Calculated properties

ordered Zr2.5Ti0.5Al (I4/mmm, No. 139) / r²SCAN / volume: 20.3 Å³ per atom
tin(II) selenide (Pm-3m, No. 221) / HSEsol / computed band gap: 0.00 eV; vs experiment: SnSe (orthorhombic GeS type, Pnma): band gap 0.9 eV
Ca2 Co1 H5 (I4mm, No. 107) / r²SCAN / computed band gap: 0.48 eV
Cr1 Li1 O4 Rb1 (P31c, No. 159) / r²SCAN / computed band gap: 3.27 eV
Be2 F8 Li1 Na3 (P-3m1, No. 164) / GW (G0W0 from r²SCAN) / computed band gap: 12.61 eV
Cr2 Cs1 F6 (P2_12_12_1, No. 19) / r²SCAN+U / density: 3.58 g/cm³
Ta2TcRu (Fm-3m) / r²SCAN / computed band gap: 0.00 eV
GdAsSe (P4/nmm), wavelength: 633, thickness: 10 / r²SCAN, for the best-conducting or the mean polarisation / energy of the lowest plasmon for the best-conducting or the mean polarisation: 17.76 eV
K1 O6 U1 V1 (Cmme, No. 67) / r²SCAN / formation energy: -2.87 eV per atom
B4 Ge2 Mo5 Ti5 (Cm, No. 8) / PBE / density: 7.15 g/cm³ / energy above competing phases: 3 meV/atom / cohesive energy: 6.28 eV/atom / states at Fermi level: 0.44 per eV per atom
Cu1 I2 O2 Tl4 (Ibam, No. 72) / r²SCAN / largest atomic moment: 0.56 μB / magnetisation: 0.00 T / lead of parallel spins over the best other order: -19 meV per magnetic atom
La2 Li1 O6 V1 (P2_1/c, No. 14) / HSE06 / computed band gap: 3.27 eV
CrV3Se3S (P1) / HSE06 / computed least direct gap: 1.95 eV
V3O5F (Pmn21) / r²SCAN+U+rVV10 (remark: the magnetic order is undecided) / largest atomic moment: 1.17 μB / magnetisation: 0.51 T / size of the spin polarisation at Fermi level: 100 % / lead of parallel spins over the best other order: 0.3 meV per magnetic atom
Pb2TeSe (Pm) / r²SCAN+rVV10 / volume: 32.1 Å³ per atom
iron(II) chloride (C2/m, No. 12) / r²SCAN+U+rVV10 / density: 3.25 g/cm³; vs experiment: FeCl2 (hexagonal, R-3m): density 3.16 g/cm³ (298 K)
F4 I1 K1 O1 (Cm, No. 8) / r²SCAN / volume: 17.4 Å³ per atom
GdMg2Ag (Fm-3m) / r²SCAN / bulk modulus: 50 GPa
alpha-lithium metaborate / HSE06 / computed band gap: 7.73 eV; vs experiment: optical gap 7.56 eV (vacuum-UV transmission cutoff)
In1 Mn3 Ni1 Zn1 (P3m1, No. 156) / r²SCAN / volume: 15.1 Å³ per atom
Cu1 I3 K1 (C2/m, No. 12) / r²SCAN / formation energy: -0.74 eV per atom
F6 Li2 Mg1 Mn1 (R3, No. 146) / PBE / computed least direct gap: 3.09 eV
Cl6 Cs3 Lu1 (I4/m, No. 87) / an optimally tuned hybrid (PBE-based) / tuned share of exact exchange at short range: 47.1 % / spread of the Wannier function that it's tuned on: 1.60 Å²
Cl6 K2 Li1 Rh1 (P-3m1, No. 164) / HSE06 / computed least direct gap: 3.34 eV